| crystal | space group | system | functional | calculated band gap E_g [eV] | experiment |
|---|---|---|---|---|---|
| diamond cubic Si | Fd-3m | (111) surface, 6.3 Å film, hydrogen-capped | HSEsol | 2.04 | bulk Si (adamantine, Fd-3m): band gap 1.12 eV (300 K) |
| HfTiO4 | I41md | (110) surface, 9.4 Å film | PW91 | 2.87 | HfTiO4 (orthorhombic, Pbcn): optical gap 3.42 eV (film, as deposited, indirect allowed transition, XPS Hf:Ti 0.48:0.52, optical absorption) |
| BaSrF4 | R-3m | - | LDA (VWN) | 6.14 | - |
| HfO2 | Pca21 | (100) surface, 10.5 Å film | PBEsol | 4.05 | bulk HfO2 (monoclinic, P21/c): band gap 5.31 eV (powder, 300 K, diffuse reflectance) |
| HfTa2Ge6 | C222 | (001) surface, 20.5 Å film | PBEsol | 0.00 | - |
| orthorhombic nickel germanide (100) | Pnma | t_film = 10.7 Å | revPBE | 0.00 | - |
| m-zirconia (010) | - | t_film = 7.9 Å | LDA | 2.21 | bulk ZrO2 (P21/c): band gap 5.5 eV |
| Sc2Ge2Se5 | P-3m1 | sheet, 2 layers | HSE06 | 1.28 | - |
| WC-type NbN | P-6m2 | (11-20) surface, 8.8 Å film | LDA | 0.00 | bulk NbN (phase not stated): band gap 0 eV (a metal, no gap) |
| Tc | Fm-3m | (001) surface, 21.3 Å film | PBE | 0.00 | bulk Tc (P63/mmc): band gap 0 eV (a metal, no gap) |
| HfZrSi4 | Pmma | (100) surface, 3.7 Å film | PBE | 0.00 | - |
| ZnSnTe2 | R3m | sheet, 1-layer slab | PBE0@PBE | 2.46 | - |